Experimentally, Ca2SiO4 (P21/c) has a formation enthalpy of -2308 kJ/mol, or -3.417 eV/atom (powder, 298 K, high-temperature oxide melt solution calorimetry). With r2SCAN meta-GGA, we obtain for β-calcium orthosilicate an enthalpy of formation of -3.31 eV per atom.